Simulation summary

When Y4SeS2 in R-3m is calculated with DFT (r2SCAN), the a-axis length is 3.907 Å and the c-axis lattice parameter is 38.45 Å.

Measurements on As2Te3 (C2/m) find a = 14.337, b = 4.015, c = 9.887 Å (powder diffraction, on the paper's own axes). When α-As2Te3 is calculated with r²SCAN+D3(BJ), the a-axis length is 14.62 Å, the cell parameter along the b axis is 4.014 Å and the c-axis lattice parameter is 9.995 Å.